AuKO (I4/mmm); r²SCAN; E_form: -1.0 eV atom⁻¹
SnLaO (P4/nmm), (100)-oriented surface; GGA-PBEsol; vacuum work function: 2.7 eV
In2HfS3 (P21/m); r²SCAN; cell volume per atom: 25 Å3/atom
Zr5Bi (Cmmm); r²SCAN; cell volume per atom: 23 Å3/atom
chalcopyrite lithium indium telluride, (110)-oriented surface; r²SCAN; surface energy γ: 0.3 J m⁻²
Ni2SrAs2 (I4/mmm); r²SCAN+rVV10; computed band gap E_g: 0.0 eV; vs measured: band gap 0 eV (a metal, no gap)
RhAgO2 (P6_3/mmc), (10-10)-oriented surface; r²SCAN+U+rVV10; surface energy γ: 1.5 J m⁻²
CuLiO (I4/mmm), (110)-oriented surface; r²SCAN; semi-local DFT electron affinity (EA): 2.14 eV; ionization energy (IE) calculated with a semilocal XC functional: 3.74 eV
rock-salt LuBi (Fm-3m); r²SCAN; B_0: 61 GPa
MoHf2Si2 (P4/mbm), (221)-oriented surface; r²SCAN; surface energy γ: 2.4 J m⁻²
V12SnSr3O32 (Cm); r²SCAN+U; D_calc: 3.67 g/cm^3; decomposition energy (negative if stable): 50 meV atom⁻¹
Zr4N (Cmce), ion: Cu, by: interstitial, directions: 1; a learned potential (on structures that it relaxed and DFT didn't); MLIP migration barrier of interstitial Cu along the lowest-energy path: 0.28 eV
Tl6Si2O7 (P-3), neutral missing O atom, O-rich; r²SCAN+rVV10; ΔE_f: 5.0 eV
Y2CS (R-3m); HSE; cell volume per atom: 19 Å3/atom
ZnBa3Ge2 (P2_1/c); r²SCAN+rVV10; elongation of the crystal's equilibrium form: 1.03; flatness of the equilibrium crystal shape: 1.05; proportion of the equilibrium particle surface occupied by the dominant facet type: 31 %; ⟨γ⟩_Wulff: 0.62 J m⁻²; E_f of a 5 nm nanoparticle: -0.387 eV atom⁻¹; particle sphericity from the Wulff construction: 0.94
In3Ti13 (Amm2); r²SCAN; D_calc: 5.50 g/cm^3; decomposition energy (negative if stable): 53 meV atom⁻¹; E_coh: 4.35 eV atom⁻¹; density of states at the Fermi energy: 0.75 per eV per atom